First-principles data

With HSE06 hybrid DFT, we obtain for AlRuO4 in P21/c a calculated direct gap Eg^dir of 1.84 eV and a calculated SOC-corrected band gap of 1.76 eV. With r2SCAN meta-GGA, we obtain for Sc2Au3Ga5 in Ibam a bulk elastic modulus of 107 GPa. With r²SCAN+rVV10, we obtain for CsAg6Cl12 in R-3 a net spin moment of 0.0 Bohr magnetons per atom. With r2SCAN meta-GGA, we obtain for ZrIn in P4/mmm a phonon-limited resistivity at room temperature along the most conductive direction (r2SCAN) of 11.89 micro-ohm cm, a r2SCAN electrical resistivity anisotropy ratio (max/min) of 2.53, a ρph(77 K) from Ziman's formula with r2SCAN of 2.56 micro-ohm cm, a phonon-limited (1/ρ)(dρ/dT) at room temperature from r2SCAN of 0.355 % per K, a r2SCAN Drude scattering time τ at room temperature of 12.9 fs and a plasma energy ħω_p (r2SCAN) of 5.05 eV. With r2SCAN meta-GGA, we obtain for Rh2ZrSi(001) in Pnma a workfunction of 4.2 eV. Calculations on CuPdO2 in Pmna with r2SCAN meta-GGA yield a bulk elastic modulus of 174 GPa. Calculations on orthorhombic Ti3Sn with DFT (PBEsol) yield a cell volume per atom of 17 Å^3/atom. With anisotropic Eliashberg theory in PBEsol, we obtain for TaGe in Pnma an anisotropic Eliashberg Tc of 9.3 K. Calculations on Mg3MoO6 in R3 with r2SCAN meta-GGA yield a mass density of 4.22 g/cm³, an energy above the lowest-energy combination of other phases of 43 meV per atom and a cohesive energy per atom of 5.42 eV atom⁻¹. Calculations on La3B2N4 in Immm with linear response in r²SCAN yield a λ of 0.20. With r²SCAN+rVV10, we obtain for Al2O3 in Pbcn a mass density of 4.09 g/cm³, an energy above the lowest-energy combination of other phases of 98 meV per atom and a cohesive energy per atom of 6.48 eV atom⁻¹. As measured, Al2O3 (phase not stated) has a density of 3.96 g/cm³. As measured, Al2O3 (rhombohedral, R-3c) has a cohesive energy of 6.38 eV per atom (atomization enthalpy at 298 K, thermochemical cycle). Calculations on VW2MnB4 in Pmm2 with r2SCAN meta-GGA yield a hyperbolic bandwidth of 0.00 eV, a metric chroma (C*) of 4, a lightness L* of 78.2, a CIELAB red–green component of -1, a b* of 4 and a plasma energy (minimum over polarisation directions) of 3.85 eV. Calculations on Bi6TiO8(PO4)2 in C2 with r²SCAN with independent particles and HSE06's gap yield an Abbe number Vd of 27.2, a variation of the optical absorption onset with polarisation of 0.48 eV, an ε∞ (IPA) of 4.52, a theoretical maximum solar cell efficiency for a film 500 nm thick of 0.0 % and an absorption coefficient at 589 nm of 0.00 per μm. With AMSET without the carriers' screening of phonons (r²SCAN's bands fitted to HSE06's, with spin-orbit coupling), we obtain for MgHg2Se3 in Imm2 a fraction of hole scattering due to polar phonons in the pure crystal at 600 K of 96 %, an AMSET p-type PF_best/PF_worst at 600 K and the optimal doping for the best axis of 2.0, a p-type PF_max (AMSET, best axis, 600 K) of 13.3 μW/(cm K²), a σ (p = 10¹⁹ cm⁻³, 600 K, AMSET) of 12 S/cm and a hole drift mobility μ computed using AMSET at a carrier density of 10¹⁹ cm⁻³ and 600 K of 7 cm²/Vs. Calculations on CdAlSbTe in R3m with r²SCAN's bands fitted to HSE06's (with spin-orbit coupling) yield a band-gap energy of the bands employed, from HSE06 with spin-orbit coupling (SOC) of 1.44 eV. Calculations on Yb2ZnSe4 in Fd-3m with r2SCAN meta-GGA yield a formation energy of -1.5 eV atom⁻¹. With the Boltzmann equation for a metal (on r²SCAN's electron-phonon coupling, with PBEsol's spin-orbit correction), we obtain for Ba2Pt3 in Cmce a conduction-electron mean free path at room temperature calculated with r2SCAN plus any correction for spin-orbit interaction of 11.6 nm, a resistivity due to electron-phonon scattering at room temperature of 40.70 micro-ohm cm, a r2SCAN resistivity of a square wire of width 8 nm at room temperature, including any spin-orbit correction of 45.9 micro-ohm cm, a Drude relaxation time at room temperature (r2SCAN, with any spin-orbit correction) of 25.1 fs, a ρ_max/ρ_min over directions (r2SCAN, SOC-corrected where applicable) of 5.29 and an electrical resistivity due to phonon scattering at room temperature in the direction of highest conductivity (r²SCAN plus any spin-orbit coupling correction) of 23.76 micro-ohm cm. With HSE06 hybrid DFT, we obtain for SrNi2F6 in P-31m (temperature: 300) (remark: without scattering by spins) a κph at room temperature along the most thermally conductive direction, from the BTE at the HSE06 level of 5.52 W/(m·K), an isotopically pure mean κL at room temperature (HSE06, BTE) of 5.03 W/(m·K), a HSE06 lattice thermal conductivity in the a direction at room temperature from the phonon BTE of 5.52 W/(m·K), a lattice thermal conductivity κb at room temperature from HSE06 BTE calculations of 5.52 W/(m·K) and a BTE-predicted c-direction phonon thermal conductivity κph at room temperature in HSE06 of 3.99 W/(m·K). Calculations on CaNi2Al in P6_3/mmc with r2SCAN meta-GGA yield a mass density of 4.25 g/cm³, an energy above the lowest-energy combination of other phases of 41 meV per atom, a cohesive energy per atom of 4.10 eV atom⁻¹ and a D(EF) of 0.58 per eV per atom. Calculations on the (411) surface of KSr3Nb4O12 in Im-3m with r2SCAN meta-GGA yield a surface energy γ of 1.4 J/m2. Calculations on SrAl2Sb2O7 in R32 with r²SCAN+rVV10 yield a cell volume per atom of 16 Å^3/atom. With HSE06 hybrid DFT, we obtain for chalcopyrite LiInSe2 in I-42d a calculated direct gap Eg^dir of 2.57 eV and a calculated SOC-corrected band gap of 2.45 eV. Measurements on LiInSe2 (Pna21) find a band gap of 2.83 eV (298 K) and a band gap of 2.83 eV (300 K, UV-vis-NIR transmission). With r2SCAN meta-GGA, we obtain for Y2Ru5Ga9 in I4/mmm a mass density of 8.64 g/cm³, an energy above the lowest-energy combination of other phases of -31 meV per atom, a cohesive energy per atom of 4.64 eV atom⁻¹ and a D(EF) of 0.19 per eV per atom. With r2SCAN meta-GGA, we obtain for RbErZnSe3(010) in Cmcm (remark: 4f levels left out) a VBM depth below vacuum of 3.3 eV.